First-principles data

rev-vdW-DF2 run on tin dioxide [P6₂22] finished: V/N = 23 Å3/atom [experiment: SnO2 (P42/mnm): volume = 11.97 Å³/atom (diffraction)]
PBEsol run on RuPd₃Ge₄ [Pm], +1% isotropic strain within the (001) plane finished: V/N = 16 Å3/atom
HSE12s run on Mg₆Pt₂Ag [P-3m1] finished: V/N = 18 Å3/atom
r2SCAN run on BaCaPb [Pnma] finished: V/N = 39 Å3/atom
SevenNet-0+D3(BJ) (machine-learned potential) run on Ga4TeSeS2 [P1] finished: V/N = 24 Å3/atom
PET-OMAD-S (machine-learned potential) run on D019 Ti₃Sn [P6₃/mmc], -1% isotropic strain within the (0001) plane finished: V/N = 17 Å3/atom
MACE-MPA-0 (machine-learned potential) run on Pt₂Ag₃ [I4/mmm] finished: V/N = 17 Å3/atom
MACE-MPA-0 (machine-learned potential) run on Fe₄Si₃Ge₅ [C2] finished: V/N = 16 Å3/atom
HSE12 run on MnAg₅Al [P4/mmm] finished: V/N = 18 Å3/atom
PBEsol run on Zr₃Rh₂PdAl₃ [P-62m] finished: V/N = 17 Å3/atom
r2SCAN+rVV10 run on Pb₂Ge₃Se₅ [R-3m] finished: V/N = 25 Å3/atom
r2SCAN run on AlNbO4 [Cmcm] finished: V/N = 12 Å3/atom
MACE-MPA-0 (machine-learned potential) run on Pt3Ni3GeSi2 [I-4m2], at 6 GPa finished: V/N = 14 Å3/atom
MACE-MPA-0 (machine-learned potential) run on A15 Cr3Pt [Pm-3n], at 5 GPa finished: V/N = 13 Å3/atom [experiment: Cr3Pt (Pm-3n) at ambient pressure: volume = 13.03 Å³/atom (diffraction)]
r2SCAN+D3(BJ)-ATM run on C₅H₆N₂O₄ [P-1], +3% isotropic strain within the (010) plane finished: V/N = 10 Å3/atom [experiment: unstrained C5H6N2O4 (P-1): volume = 9.88 Å³/atom (293 K, diffraction)]
r2SCAN run on Li7Mg5Ni4Ag2 [Cm], -1% biaxial strain in the (001) plane finished: V/N = 15 Å3/atom